Computed values

DFT-r2SCAN gives a Cs<sub>3</sub>Ge<sub>7</sub>La<sub>8</sub>Se<sub>9</sub>(1 1 2) slab (space group Cm, No. 8) a specific surface energy of 0.35 J/m2.
DFT-r2SCAN predicts that Ga<sub>2</sub>Rh<sub>3</sub>Ti (space group Cmme, No. 67) has an atomic volume of 13.9 Å^3/atom.
the study of adsorption in HSE06 (starting from r2SCAN's structures) gives a BrPPd<sub>2</sub>(0 0 1) slab (space group P-4m2, No. 115) (slab: large) a HSE06 adsorption energy of CO of -0.73 eV.
r2SCAN+rVV10 predicts that AgNaO<sub>4</sub>Sc<sub>2</sub> (space group P-3m1, No. 164) has a theoretical density of 4.71 g/cm³ and a cohesive energy of 5.86 eV atom⁻¹.
DFT-r2SCAN gives AsBeNaO<sub>4</sub> (space group I-4, No. 82) a G-modulus of 41 GPa and an elastic modulus of 102 GPa.
DFT-HSE06 gives La3Sc2Al3O12 (space group Ia-3d) a total magnetic moment per atom of 0.00 μB/atom.
r2SCAN+D4 predicts that Cl<sub>2</sub>O<sub>11</sub>Ta<sub>5</sub> (space group Amm2, No. 38) has a computed band gap E<sub>g</sub> of 0.00 eV.
r2SCAN+rVV10 predicts that BrFMg<sub>4</sub>N<sub>2</sub>OSe<sub>5</sub>Y<sub>4</sub> (space group P-1, No. 2) has a bulk elastic modulus of 81 GPa.
DFT-HSE06 predicts that vanadium(IV) oxide (space group P2<sub>1</sub>/c, No. 14) has a maximum local moment m<sub>max</sub> of 0.77 μB, a volume magnetization μ<sub>0M</sub> of 0.35 T and an energy gain of the FM state over the most stable alternative spin configuration of 7 meV per magnetic atom.
DFT-r2SCAN gives lanthanum(III) molybdate (space group C2/c, No. 15) a ΔH<sub>f</sub> of -2.74 eV atom⁻¹. In the lab, it shows a formation enthalpy of -4324 kJ/mol (monoclinic).
DFT-r2SCAN gives orthorhombic caesium lead chloride (space group Pnma, No. 62) an optical dielectric constant calculated with r2SCAN of 3.52.
r2SCAN+D4 predicts that HMoN<sub>3</sub>Si (space group R3m, No. 160) has an atomic volume of 9.6 Å^3/atom.
r2SCAN+rVV10 predicts that As<sub>2</sub>Ca<sub>6</sub>Ga<sub>2</sub>Se<sub>5</sub> (space group R-3m, No. 166) has a G-modulus of 39 GPa and an elastic modulus of 95 GPa.
DFT-r2SCAN predicts that chalcopyrite CuGaTe2 (space group I-42d) has a ΔH<sub>f</sub> of -0.35 eV atom⁻¹. As measured, it has a formation enthalpy of -168.2 kJ/mol.
DFT-PBEsol gives Co<sub>5</sub>SiZr<sub>3</sub> (space group P-3m1, No. 164) an atomic volume of 13.3 Å^3/atom.
r2SCAN+rVV10 predicts that rock-salt stannous selenide has a bulk elastic modulus of 56 GPa. In the lab, SnSe (GeS-type orthorhombic (Phase I), Pnma) shows a bulk modulus of 39.8 GPa (powder, 300 K, EOS fit to synchrotron XRD P-V data).